TaNb3Mo4 [Pmmm], +1.6% uniaxial deformation along [010]
functional: r2SCAN
frequency of the lowest Γ-point optical mode (negative values denote imaginary frequencies): 95.34 cm-1

In5As4Sb [I-4m2]
functional: r2SCAN
frequency of the lowest Γ-point optical mode (negative values denote imaginary frequencies): 37.96 cm-1
average κL at room temperature: 12.92 W/m·K
κL (⊥ c, 300 K): 14.58 W/m·K
average κL at room temperature (isotopically pure): 12.95 W/m·K

Mg2SeTe [P3m1]
functional: r²SCAN+D3(BJ)
frequency of the lowest Γ-point optical mode (negative values denote imaginary frequencies): 49.59 cm-1
one-third of the trace of the high-frequency dielectric tensor: 4.670
polarization-averaged long-wavelength refractive index: 2.161
birefringence n∥ − n⊥ relative to the optic axis: 0.024

InSCl [P21/m]
functional: rVV10
remark: doubtful: it relaxed to a cell whose proportions differ from the given one's by over 8%
frequency of the lowest Γ-point optical mode (negative values denote imaginary frequencies): 45.67 cm-1

La5YAu4Li2 [I4mm]
functional: PBEsol
frequency of the lowest Γ-point optical mode (negative values denote imaginary frequencies): 19.59 cm-1

Ni3In [I4/mmm]
functional: PBEsol
frequency of the lowest Γ-point optical mode (negative values denote imaginary frequencies): 151.4 cm-1
300 K lattice-scattering resistivity in the basal plane: 10.81 μΩ-cm
phonon-limited resistivity along the c axis at room temperature: 6.964 μΩ-cm
electron-phonon interaction constant lambda: 0.143
mean free path of electrons at room temperature: 11.65 nm
experiment: Ni3In (P63/mmc): resistivity 201 μΩ cm (film, 90 nm, in the basal plane, 300 K), resistivity 142 μΩ cm (film, 20 nm, in the basal plane, 300 K)

Au6LiAg [Cmmm], -0.75% uniaxial deformation along [010]
functional: MACE-MPA-0 (machine-learned potential)
frequency of the lowest Γ-point optical mode (negative values denote imaginary frequencies): 45.48 cm-1

copper thiophosphate [Pmn21], +0.8% biaxial strain parallel to (001)
functional: PBEsol
frequency of the lowest Γ-point optical mode (negative values denote imaginary frequencies): 66.55 cm-1